DFT results

With HSE06+D3(BJ), we obtain for NbWMoS₆ [P3m1, No. 156] an electronic DOS in a window of about ±0.4 eV centered on the Fermi energy of 0.217 states/eV per atom.

With DFT (PBEsol), we obtain for a zirconium atom occupying an yttrium lattice site in YSc₄Hf [Amm2, No. 38] (1 in every 6 substituted) an electronic DOS in a window of about ±0.4 eV centered on the Fermi energy of 1.476 states/eV per atom.

With optB88-vdW, we obtain for the (010) facet of BaC₂ [C2/c, No. 15] (7.1 Å thick) (remark: doubtful: the cells may differ in a second way, such as a distortion that only some of them made, so their differences needn't come from the stated change) a conduction band minimum below the vacuum level of 2.26 eV.

Calculations on the (110) surface of Ba2EuReO6 [Fm-3m] (8.9 Å film) with DFT (PBEsol) (remark: not the ground state) yield a magnetization M of 0.76 Bohr magnetons per atom.

Calculations on a (11-20) film of La2Zr3Zn2 (about 8 Å thick (on the ordered crystal's own axes), with Lu for the outermost La) with DFT (r2SCAN) yield a vacuum work function of 3.58 eV.

With WC, we obtain for the (101) facet of V₄SiSb₂ [I4/mcm, No. 140] (10.5 Å thick) an electronic DOS in a window of about ±0.2 eV centered on the Fermi energy of 0.965 states/eV per atom.

With vdW-DF-cx, we obtain for the (112̄0) facet of Zr₂ZnN [R3̄m, No. 166] (8.1 Å thick) an electronic DOS in a window of about ±0.2 eV centered on the Fermi energy of 0.645 states/eV per atom.

With SOGGA, we obtain for Rh₄Co₄Hg₄Al₃Ga [P4̄3m, No. 215] (remark: doubtful: it includes the strain energy of another functional's geometry) an E_mix (ref. RhCoHgAl and RhCoHgGa, both F4̄3m) of -0.969 meV per atom.

Calculations on HfTi₂Si₃ [C2, No. 5] with DFT (r2SCAN) yield a crystallographic density Dx of 6.386 g/cc, an average nearest-neighbour interatomic distance of 2.489 Å, a lattice parameter a of 8.114 Å, a b lattice parameter of 9.520 Å, a c lattice constant of 5.113 Å and a lattice angle β of the conventional cell of 109.3 deg.

Calculations on the (11-20) surface of Y3C [R-3m] (8.9 Å film) with rMS-RPBEl yield an electronic DOS in a window of about ±0.2 eV centered on the Fermi energy of 1.080 states/eV per atom.

Calculations on PtCu3 [Pm-3m] with r2SCAN+SOC yield an electronic DOS in a window of about ±0.4 eV centered on the Fermi energy of 0.476 states/eV per atom.

Calculations on a neutral missing phosphorus atom (site 2 of 5) in InGaAl₃P₅ [Cm, No. 8] (cell size N_atoms = 30) with WC (remark: doubtful: the moment doesn't fit the electron count, so bands are partly filled on this k-mesh) yield a total spin moment per cell of 0.846 μB and a largest atomic spin magnetic moment of 0.183 μB.

Calculations on a (101) surface slab of MnFe₂Al₃ (approx. thickness: 8 Å, orientation: {310} (parent cubic basis)) with DFT (PBEsol) yield a lattice parameter a of 2.847 Å, a b lattice parameter of 9.218 Å, an average nearest-neighbour interatomic distance of 2.438 Å and a z_max − z_min of the atomic positions of 7.190 Å.

With vdW-DF2, we obtain for CrPd₅P [P4/mmm, No. 123] an electronic DOS in a window of about ±0.4 eV centered on the Fermi energy of 0.802 states/eV per atom, a degree of spin polarisation around EF of 63.98 % and a largest atomic spin magnetic moment of 3.395 μB.

With hybrid DFT (HSE06), we obtain for the (110) facet of La₂ZnIn [P4/mmm, No. 123] (13.3 Å thick) (remark: doubtful: it includes the strain energy of another functional's geometry) a surface energy σ of 0.87 J m-2.

Calculations on a neutral oxygen interstitial in Ga₆As₅Sb [P3m1, No. 156] (cell size N_atoms = 36) with hybrid DFT (HSE06) yield a computed largest spacing between adjacent energy levels near the Fermi level of 0.594 eV and a computed energy separation between the highest filled and lowest empty states of 0.594 eV.

Calculations on a strontium atom occupying a potassium lattice site in cubic perovskite KTaO₃ (dopant: Sr, 12.5%) with DFT (r2SCAN) yield a lattice parameter a of 3.994 Å, a ⟨dNN⟩ (dopant site, 12-fold coordination) of 2.776 Å and a ΔV/V (per-atom volumes) of 0.307 %.

Calculations on a neutral missing barium atom in BaYCo₂O₅ [P4/mmm, No. 123] (cell size N_atoms = 36) with DFT (r2SCAN) yield an electronic DOS in a window of about ±0.4 eV centered on the Fermi energy of 0.419 states/eV per atom, a degree of spin polarisation around EF of -51.06 %, a total spin moment per cell of 25.73 μB and a largest atomic spin magnetic moment of 2.681 μB.

Calculations on a copper atom occupying a niobium lattice site in Nb₃Ir [Pm3̄n, No. 223] (1 in every 24 substituted) with r2SCAN+rVV10+SOC yield an electronic DOS in a window of about ±0.4 eV centered on the Fermi energy of 0.672 states/eV per atom.

Calculations on a (010) surface slab of Ni₅Al (roughly 11 Å in thickness, a {110} face of the cubic parent, outermost nickel substituted with copper) with hybrid DFT (HSE06) yield a computed bandgap of 0.00 eV.

With DFT (r2SCAN), we obtain for an indium atom occupying a silicon lattice site in Ge₅Si [P31m, No. 157] (1 in every 6 substituted) (remark: doubtful) an energy of substitution of 0.52 eV.

With vdW-DF-C09, we obtain for the (110) facet of BaScAgS₂Se [Cmcm, No. 63] (3.8 Å thick) a computed minimum direct band gap of 1.062 eV.

With DFT-LDA, we obtain for the (100) facet of Sr₂MnO₃Cl [P4/nmm, No. 129] (3.9 Å thick) a vacuum work function of 3.92 eV.

With HISS, we obtain for Bi substituting for Mg in orthorhombic MgGeN2 [Pna21] (12.5% Bi) (remark: doubtful) a computed largest spacing between adjacent energy levels near the Fermi level of 1.520 eV. Measurements on MgGeN2 (Pna21) find a band gap of 4.28 eV (film, optical transmittance).

With PBEsol+DMFT, we obtain for Fe3Al2 [Fdd2] a maximum PM-phase persistent d-shell moment of 1.318 μB, a largest instantaneous d-shell magnetic moment of 2.090 μB and a quasi-particle mass in units of the bare band mass of 2.925.

With BLYP, we obtain for the (110) facet of Co₈Al [I4/mmm, No. 139] (10.5 Å thick) an electronic DOS in a window of about ±0.2 eV centered on the Fermi energy of 1.279 states/eV per atom, a degree of spin polarisation around EF of -70.16 % and a largest atomic spin magnetic moment of 1.698 μB.

With HSE12s, we obtain for a 2D sheet of HfZrNbS₆ a vacuum work function of 5.49 eV.

Calculations on a boron atom occupying a carbon lattice site (site 2 of 8) in Nb₃Ti₅C₈ [R3m, No. 160] (dopant: B, 4.17%) with r2SCAN+rVV10 yield an electronic DOS in a window of about ±0.4 eV centered on the Fermi energy of 0.247 states/eV per atom.

With HISS, we obtain for Ag2AuGaF6 [C2/m] a computed minimum direct band gap of 3.889 eV.

With hybrid DFT (HSE06), we obtain for the (111) surface of Ca6Mg2N [Fm-3m] (17.7 Å film) (remark: doubtful: it includes the strain energy of another functional's geometry) a surface energy σ of 0.56 J m-2.

With hybrid DFT (HSE06), we obtain for an indium atom occupying a cadmium lattice site (site 1 of 2) in MgCd₂Zn₃O₆ [Pm, No. 6] (1 in every 4 substituted) (remark: doubtful: it includes the strain energy of another functional's geometry) an energy of substitution of -0.58 eV.

Calculations on the (100) facet of K2NiF4-type Ba₂ZrO₄ (10.4 Å thick) with hybrid DFT (HSE06) yield a conduction band minimum below the vacuum level of 0.90 eV.